Simulation summary

Q: What does PBEsol give for FePd3Pt5 (Imm2) (spin-unpolarized)?
A: The electronic density of states near the Fermi level (within about 0.4 eV) is 1.768 states/eV per atom and the ΔE relative to the FM-initialized calculation is 1329 meV per Fe atom.

Q: What does r2SCAN give for Al5Ga3P4As4 (P1) (ε = -4.5% along [100], all other strain components zero)?
A: The electronic density of states near the Fermi level (within about 0.4 eV) is 0.208 states/eV per atom, the strain energy Es is 17.36 meV per atom and the tension-positive uniaxial stress is -7.664 GPa.

Q: What does r2SCAN give for Rb3NiO2 (P42/mnm) (+2.25% uniaxial strain along [110], other dimensions held)?
A: The electronic density of states near the Fermi level (within about 0.4 eV) is 0.467 states/eV per atom, the spin polarisation of the electronic states near the Fermi level is -99.87 %, the highest spin moment of any atom is 0.796 Bohr magnetons, the strain energy Es is 36.73 meV per atom and the tension-positive uniaxial stress is 1.558 GPa.

Q: What does PBEsol give for CuAu3Ag2In4Sn2 (Amm2) (remark: doubtful: the k-mesh, or the interpolation on it, may be too coarse)?
A: The electronic density of states near the Fermi level (within about 0.4 eV) is 0.395 states/eV per atom and the ΔE relative to the Fmm2 configuration is 3.717 meV per atom.

Task: estimate the PBEsol result for PdAg2Cu3Sn6 (P3m1) ([0001] axis strained uniaxially by +1%).
Answer: electronic density of states near the Fermi level (within about 0.4 eV) 0.361 states/eV per atom, strain energy Es 0.624 meV per atom and tension-positive uniaxial stress 1.132 GPa

In experiments on KCoF3 (P4/mmm), the ordered moment is 3.33 μB (powder, for Co, neutron diffraction).
Task: estimate the optB86b-vdW result for KCoF3 (P4/mmm).
Answer: electronic density of states near the Fermi level (within about 0.4 eV) 0.706 states/eV per atom and highest spin moment of any atom 2.640 Bohr magnetons

Q: What does PBEsol+SOC give for ScBi (R-3m) (in the AmBi lattice)?
A: The electronic density of states near the Fermi level (within about 0.4 eV) is 0.344 states/eV per atom.

Q: What does PBEsol give for Cd7S5SeTe (R3m) (at a pressure of 6 GPa)?
A: The electronic density of states near the Fermi level (within about 0.4 eV) is 0.130 states/eV per atom.

Q: What does rMS-RPBEl give for PbHg3Te4 (Amm2) (Imm2-ordered) (remark: doubtful: a label or description may not fit the structure that was computed)?
A: The electronic density of states near the Fermi level (within about 0.4 eV) is 0.227 states/eV per atom.

Task: estimate the r2SCAN+rVV10 result for TaW3Se8 (P-6m2).
Answer: electronic density of states near the Fermi level (within about 0.4 eV) 0.201 states/eV per atom

Q: What does r2SCAN give for MnFe11Co4Pd2Ni2 (I4mm)?
A: The electronic density of states near the Fermi level (within about 0.4 eV) is 0.595 states/eV per atom, the spin polarisation of the electronic states near the Fermi level is -55.17 % and the highest spin moment of any atom is 3.360 Bohr magnetons.

Q: What does optB88-vdW give for Ti4Mn3Fe (P4/mmm)?
A: The electronic density of states near the Fermi level (within about 0.4 eV) is 1.083 states/eV per atom.

As measured, unstrained Mn3Pt (Pm-3m) has an ordered moment of 3 μB (for Mn, 77 K, neutron powder diffraction).
Q: What does PBEsol give for Mn3Pt (P-4m2) ((100) biaxial strain, ε = +4.5%)?
A: The electronic density of states near the Fermi level (within about 0.4 eV) is 0.961 states/eV per atom, the highest spin moment of any atom is 2.988 Bohr magnetons, the strain energy Es is 18.87 meV per atom and the mean in-plane stress σ∥ (positive = tensile) is 4.920 GPa.

Q: What does r2SCAN-L give for C14 TiCr2 (P63/mmc) ((10-10) biaxial strain, ε = -1.5%)?
A: The electronic density of states near the Fermi level (within about 0.4 eV) is 0.751 states/eV per atom.

Task: estimate the PBEsol result for TaNiPt (C2/m) ((001) biaxial strain, ε = +1%).
Answer: electronic density of states near the Fermi level (within about 0.4 eV) 0.537 states/eV per atom, strain energy Es 4.100 meV per atom and mean in-plane stress σ∥ (positive = tensile) 4.372 GPa

Task: estimate the optB86b-vdW result for V2TiMoS8 (Pmm2).
Answer: electronic density of states near the Fermi level (within about 0.4 eV) 0.521 states/eV per atom, spin polarisation of the electronic states near the Fermi level 16.07 % and highest spin moment of any atom 0.760 Bohr magnetons

Q: What does r2SCAN give for Sc6Ru4CuAu (I4/mmm) (+3% shear deformation between [100] and [001])?
A: The electronic density of states near the Fermi level (within about 0.4 eV) is 0.462 states/eV per atom, the strain energy Es is 2.643 meV per atom and the σ_shear is 1.635 GPa.

Task: estimate the HSE06 result for Ag2SiTe3 (Cm).
Answer: electronic density of states near the Fermi level (within about 0.4 eV) 0.242 states/eV per atom

Task: estimate the r2SCAN+rVV10 result for Ti2NbCo8Al (Fmmm) (-1% biaxial strain in the (001) plane).
Answer: electronic density of states near the Fermi level (within about 0.4 eV) 0.858 states/eV per atom

Q: What does LDA give for Ca3Cu2O4Cl2 (I4/mmm)?
A: The electronic density of states near the Fermi level (within about 0.4 eV) is 0.147 states/eV per atom.

Task: estimate the TM result for CrCo2 (Pnma) (in the CrRh2 lattice) (remark: doubtful: the cells may be in different spin or electronic states, so their differences needn't come from the stated change).
Answer: electronic density of states near the Fermi level (within about 0.4 eV) 1.291 states/eV per atom

Q: What does LAK give for TaNb3W2Mo6 (Immm) (at 12 GPa)?
A: The electronic density of states near the Fermi level (within about 0.4 eV) is 0.453 states/eV per atom.

Task: estimate the r2SCAN result for TiNb3Co8Al4 (Pm-3m).
Answer: electronic density of states near the Fermi level (within about 0.4 eV) 0.318 states/eV per atom, spin polarisation of the electronic states near the Fermi level 91.67 % and highest spin moment of any atom 1.075 Bohr magnetons

Q: What does r2SCAN give for CrAg5 (C2/m)?
A: The electronic density of states near the Fermi level (within about 0.4 eV) is 0.316 states/eV per atom and the highest spin moment of any atom is 4.075 Bohr magnetons.